Calculated properties

Li4Mn2As3 (Imm2, no. 44); DFT-r2SCAN; V/N: 18.1 A^3/atom
B2CS (P-4m2, no. 115); DFT-r2SCAN; V/N: 8.8 A^3/atom
KAg3S2 (P-3m1, no. 164); DFT-HSE06; V/N: 29.8 A^3/atom
TiCr2 (R-3m); DFT-r2SCAN; V/N: 13.2 A^3/atom; vs expt.: TiCr2 (P63/mmc): volume 14.05 Å³/atom (diffraction)
Cr2OsO6 (P42/mnm); r2SCAN+U; V/N: 10.1 A^3/atom
ZrCo2Si5 (Cmmm); DFT-PBE; V/N: 14.2 A^3/atom
Sc5Ga3 (Cmcm, no. 63); DFT-r2SCAN; V/N: 20.5 A^3/atom
LiAs (P2_1/c, no. 14); DFT-r2SCAN; V/N: 18.1 A^3/atom; vs expt.: volume 18.01 Å³/atom (diffraction)
Rb2AuF4 (C2/c, no. 15); DFT-r2SCAN; V/N: 20.7 A^3/atom
LiBiGeO4 (I-4); DFT-r2SCAN; V/N: 12.4 A^3/atom
beta-BeO; DFT-PBE; V/N: 7.3 A^3/atom; vs expt.: volume 6.97 Å³/atom (diffraction)
AcAuN (C2/m); r2SCAN+rVV10; V/N: 21.9 A^3/atom
Lu2IrGe2 (C2/m); DFT-r2SCAN; V/N: 19.5 A^3/atom
K4ZnFe2GeS8 (P2, no. 3); DFT-r2SCAN; V/N: 25.9 A^3/atom
tungstenite (WS2) (P6_3/mmc, no. 194); rev-vdW-DF2; V/N: 18.0 A^3/atom; vs expt.: volume 17.68 Å³/atom (diffraction)
LaBi2O4Cl (P4/mmm, no. 123); r2SCAN+rVV10; V/N: 17.6 A^3/atom
NaBaInAs2 (I-4m2, no. 119); HSEsol; V/N: 26.2 A^3/atom
AgGeIO6 (P312); DFT-r2SCAN; V/N: 12.9 A^3/atom
KTbS2 (R-3m, no. 166); r2SCAN+rVV10; V/N: 25.6 A^3/atom; vs expt.: volume 25.94 Å³/atom (295 K, diffraction)
ZnMnO2 (I-42d); DFT (LDA); V/N: 11.5 A^3/atom
Lu2TiO5 (C2/m, no. 12); DFT-r2SCAN; V/N: 12.3 A^3/atom
RbUO3 (Pm-3m); DFT-PBE; V/N: 16.6 A^3/atom; vs expt.: volume 16.15 Å³/atom (diffraction)
Ba2PdH6 (Cmce, no. 64); DFT-r2SCAN; V/N: 14.4 A^3/atom
Na4FeO4 (C2/c, no. 15); r2SCAN+U; V/N: 13.7 A^3/atom; vs expt.: Na4FeO4 (P-1): volume 13.48 Å³/atom (diffraction)